Simulation summary

r²SCAN run on tetragonal TlCs₂Cl₅ (space group I4mm), -0.75% strain applied along the [110] axis finished: directionally averaged hole effective mass (harmonic mean) = 2.305 mₑ, energy relative to the unstrained structure = 0.130 meV/atom, axial stress under uniaxial loading (tensile positive) = -0.086 GPa
PBEsol run on Mg3LuSc2N3O3 (space group C2/m) finished: average volume per atom = 11 Å3/atom
MACE-MPA-0 (machine-learned potential) run on BeZnTe2 (space group I-42d) finished: elastic tensor component C44 = 37.84 GPa, Poisson's ratio (Hill) = 0.288, longitudinal acoustic velocity (polycrystalline average) = 4.231 km s⁻¹, aggregate shear-wave velocity V_S = 2.309 km s⁻¹, θ_D from the mean sound velocity = 258.1 K
MACE-MPA-0 (machine-learned potential) run on argutite (germanium oxide) finished: average volume per atom = 10 Å3/atom; vs measured: volume 9.26 Å³/atom (diffraction)